| Formula | Symmetry | measured | Method | Volume [Å³/atom] |
|---|---|---|---|---|
| InGa4N5 | R3m | - | DFT (PBEsol) | 12.2 |
| titanium aluminum antimonide (TiAlSb) | P4/nmm | - | hybrid DFT (HSE06) | 19.2 |
| Mg$_4$LaY intermetallic | F$\bar{4}$3m | - | PET-MAD-S 1.6 (machine-learned potential) | 27.1 |
| zinc-blende SrO | - | SrO (Fm-3m): volume 17.01 Å³/atom (diffraction) | AFQMC | 21.8 |